DFT results

formula; space group; system; measured; method; remark; result
Pb2ZrTiO6; Pmm2; +1.5% biaxial strain in the (010) plane, other dimensions held; -; SevenNet-0 (machine-learned potential); -; "E_strained − E_unstrained 3.413 meV atom⁻¹; average in-plane stress (σ_xx + σ_yy)/2 (tensile > 0) 2.399 GPa"
cubic perovskite TiSrO3; -; uniaxially strained by -1% along [001]; unstrained TiSrO3 (cubic perovskite, Pm-3m): band gap 3.1 eV; GW (G₀W₀@LDA); -; calculated band gap 3.38 eV
rutile GeO2; P42/mnm; -; volume 9.20 Å³/atom (diffraction); PBEsol; -; cell volume per atom 9.4 Å^3/atom
orthorhombic CrWO6; No. 38; -; -; r2SCAN+rVV10; -; calculated direct gap E_g,dir 1.859 eV
rhombohedral TiKS2; No. 166; -1.5% biaxial strain parallel to (11-20); -; PBE; -; "unit cell dimension c 21.56 Å; density ρ 3.032 g cm⁻³; avg. NN distance r_NN 2.630 Å; min. S–1NN distance 2.491 Å; maximum first-shell bond length around sulfur 2.518 Å; out-of-plane strain normal to (11-20) 0.829 %"
zinc-blende InAs; F-43m; +1% uniaxial strain along [001]; -; PET-OMAD-S (machine-learned potential); -; "E_strained − E_unstrained 0.427 meV atom⁻¹; applied uniaxial stress (σ > 0 for tension) 0.480 GPa"
FeMn3Zn4; P4/mmm; -; -; PET-OMat-S (machine-learned potential); -; elastic constant C44 95.52 GPa
rocksalt SiC; -; -; SiC (R3m): volume 10.33 Å³/atom (diffraction); PBEsol; -; cell volume per atom 8.3 Å^3/atom
trigonal In3B3P5As; No. 156; uniaxially strained by +2% along [0001]; -; PBE; -; mean transverse strain ε_trans -0.491 %
orthorhombic PtTiSi; No. 62; -; -; SevenNet-l3i5 (machine-learned potential); -; formation energy from the elements -1.02 eV per atom
CoBr2; -; freestanding sheet; -; PBE; "not the ground state; doubtful"; maximum spin magnetic moment on a single atom 0.926 μB
hexagonal Pd5Ba; No. 191; -; -; r2SCAN; -; cell volume per atom 19.4 Å^3/atom
tetragonal Co5CrMg2B2; No. 127; -; -; PBE; -; net magnetization 0.12 μB/atom
zircon-type ScPO4; -; -0.5% biaxial strain parallel to (001); -; rSCAN; doubtful; average electron effective mass 2.55 m_0
monoclinic VHf3O8; No. 12; -; -; WC; -; net magnetization 0.08 μB/atom
CdTiCl6; -; sheet, +0.8% biaxial strain in its plane; -; PBEsol; -; electron affinity (EA) 5.76 eV
rhombohedral Sn2GaCuO6; No. 146; -; -; PBEsol; -; "lattice constant a 5.326 Å; unit cell dimension c 13.89 Å; density ρ 6.815 g cm⁻³; avg. NN distance r_NN 2.002 Å"
monoclinic TiZrSe4; No. 10; +1.5% biaxial strain parallel to (100); -; r2SCAN+D3(BJ); -; "maximum first-shell bond length around titanium 2.588 Å; out-of-plane strain normal to (100) -0.793 %"
TaIrCo2; P4/mmm; -; -; PET-OMat-S (machine-learned potential); without LO-TO splitting; highest optical phonon frequency at Γ 235 1/cm
tetragonal GeSi3; No. 115; +3% biaxial strain parallel to (100); -; MACE-MPA-0 (machine-learned potential); -; "E_strained − E_unstrained 19.07 meV atom⁻¹; average in-plane stress (σ_xx + σ_yy)/2 (tensile > 0) 4.639 GPa"
rhombohedral FeBiO3; -; +2.4% biaxial strain parallel to (0001); -; PBE; -; calculated band gap 0.93 eV
InI; -; sheet, -0.5% uniaxial strain in its plane, at right angles to a shortest lattice vector; -; PBE; -; electron affinity (EA) 2.76 eV
orthorhombic Al2YSc3N6; No. 25; -; -; r2SCAN; -; formation energy from the elements -1.76 eV per atom
tetragonal NbFeBa2O6; No. 123; non-spin-polarized; -; PBEsol; -; energy relative to the ferromagnetically initialized state 912.4 meV per Fe atom
trigonal AlIn5P3As3; No. 156; -; -; HSE06@PBE; -; calculated band gap 1.04 eV
cubic Ge2ZrSnO6; No. 225; -; -; LDA; -; calculated direct gap E_g,dir 1.675 eV
orthorhombic AgMo; No. 65; -2.4% biaxial strain parallel to (100); -; r2SCAN; doubtful; E_strained − E_unstrained 3.244 meV atom⁻¹
trigonal Al3AsSb2; No. 156; -; -; PBE+D3; -; average electron effective mass 0.10 m_0
Mo2WS6; -; freestanding sheet; -; PBEsol; -; electron affinity (EA) 4.14 eV
tetragonal TaBiPb2O6; No. 123; -; -; PBEsol; -; formation energy from the elements -1.52 eV per atom
orthorhombic Ni3CoSi8; No. 74; -; -; LDA; -; energy relative to the P4/mmm ordering -2.523 meV atom⁻¹
rhombohedral WTiLi2F12; No. 166; +1.5% biaxial strain parallel to (0001); -; PBE+D3(BJ); doubtful; average electron effective mass 8.62 m_0